Calculated properties

Calculations on CdCrSeTe (space group #160) with PET-OMat-S (machine-learned potential) yield a bulk modulus B of 41 GPa.
Experimentally, AgBr (Fm-3m) has a bulk modulus of 40.6 GPa (rock salt, 298 K, adiabatic, ultrasonic pulse). With PBEsol+D3(BJ), we obtain for rocksalt silver bromide (space group #225) a bulk modulus B of 61 GPa.
With PET-OMat-S (machine-learned potential), we obtain for TaIrV (space group Pnma) a bulk modulus B of 222 GPa.
With PET-OMAD-S (machine-learned potential), we obtain for tungsten niobium tin sulfide (WNb<sub>2</sub>SnS<sub>8</sub>) (space group #12) a bulk modulus B of 46 GPa.
Experiment gives InBO3 (R-3c) a bulk modulus of 158 GPa (synchrotron powder XRD in a diamond anvil cell at room temperature). With r²SCAN+rVV10, we obtain for calcite-type InBO3 (space group R-3c) a bulk modulus B of 179 GPa.
With SevenNet-0 (machine-learned potential), we obtain for MgHf2O5 (space group Cmcm) a bulk modulus B of 141 GPa.
Calculations on cadmium copper oxide (CdCu<sub>3</sub>O<sub>4</sub>) (space group #156) with PET-OMat-S (machine-learned potential) yield a bulk modulus B of 116 GPa.
Calculations on Mg3CuS4 (space group P-6m2) with SevenNet-l3i5 (machine-learned potential) yield a bulk modulus B of 61 GPa.
Experimentally, MgS (Fm-3m) has a bulk modulus of 78.9 GPa (powder, high-pressure equation of state). With AM05, we obtain for wurtzite magnesium sulfide a bulk modulus B of 56 GPa.
Calculations on In<sub>4</sub>Te<sub>2</sub>SeS (space group #156) with PET-MAD-S 1.6+D3(BJ) (machine-learned potential) yield a bulk modulus B of 28 GPa.
Calculations on In<sub>2</sub>AlGaSb<sub>3</sub>As (space group #38) with LDA yield a bulk modulus B of 53 GPa.
With PBEsol, we obtain for Mg<sub>3</sub>NH<sub>3</sub> (space group #221) a bulk modulus B of 86 GPa.
Calculations on nickel platinum silicide (NiPt<sub>3</sub>Si<sub>4</sub>) (space group #6) with MACE-MPA-0 (machine-learned potential) yield a bulk modulus B of 179 GPa.
Calculations on Hg4SSe2Te (space group P3m1) with PBEsol yield a bulk modulus B of 48 GPa.
With SevenNet-l3i5 (machine-learned potential), we obtain for vanadium cobalt nitride (VCo<sub>3</sub>N) (space group #221) a bulk modulus B of 219 GPa.
With MACE-MPA-0 (machine-learned potential), we obtain for Cd<sub>5</sub>Zn<sub>2</sub>SSe<sub>6</sub> (space group #160) a bulk modulus B of 45 GPa.
When CsPbI3 (Pnma) at ambient pressure is measured, the bulk modulus is 14 GPa (powder, synchrotron XRD in a diamond anvil cell). Calculations on cesium lead iodide (CsPbI<sub>3</sub>) (space group #221) (at 2 GPa) with PET-MAD-S 1.6+D3(BJ) (machine-learned potential) yield a bulk modulus B of 26 GPa.
Calculations on SrNi2Ag3 (space group P6/mmm) with MACE-MPA-0 (machine-learned potential) yield a bulk modulus B of 67 GPa.
With PET-MAD-S 1.6 (machine-learned potential), we obtain for Heusler LiAg<sub>2</sub>Sn (space group #225) a bulk modulus B of 64 GPa.
As measured, Ge (diamond, Fd-3m) has a bulk modulus of 75 GPa (300 K). With Tersoff (force field), we obtain for Ge (space group I4/mmm) a bulk modulus B of 68 GPa.
With PET-OMat-S (machine-learned potential), we obtain for Sn6Pb5Si (space group P1) a bulk modulus B of 31 GPa.
With MACE-MPA-0 (machine-learned potential), we obtain for Cd5Zn5S2Te8 (space group Cm) a bulk modulus B of 41 GPa.
With PET-MAD-S 1.6 (machine-learned potential), we obtain for scandium tantalum hydride (ScTaH<sub>2</sub>) (space group #47) a bulk modulus B of 122 GPa.
With PET-OMAD-S (machine-learned potential), we obtain for hafnium niobium carbide (HfNbC<sub>2</sub>) (space group #123) a bulk modulus B of 254 GPa.
With MACE-MPA-0 (machine-learned potential), we obtain for MgZnGeO4 (space group Imma) a bulk modulus B of 145 GPa.
With LDA, we obtain for intermetallic AuIn<sub>2</sub> (space group #225) a bulk modulus B of 79 GPa.
Calculations on HgZn<sub>2</sub>S<sub>2</sub>Se (space group #156) with LDA yield a bulk modulus B of 73 GPa.
Calculations on Al<sub>2</sub>NP (space group #156) with PBEsol yield a bulk modulus B of 117 GPa.
Calculations on mercury zinc sulfide (HgZnS<sub>2</sub>) (space group #156) with SevenNet-l3i5+D3(BJ) (machine-learned potential) yield a bulk modulus B of 63 GPa.
With PET-MAD-S 1.6 (machine-learned potential), we obtain for InGaAl2Sb4 (space group P-4m2) a bulk modulus B of 48 GPa.
Calculations on YPdC2 (space group Amm2) with PET-OMat-S (machine-learned potential) yield a bulk modulus B of 131 GPa.
With SevenNet-l3i5 (machine-learned potential), we obtain for Hf2SnSiO8 (space group I-4m2) a bulk modulus B of 196 GPa.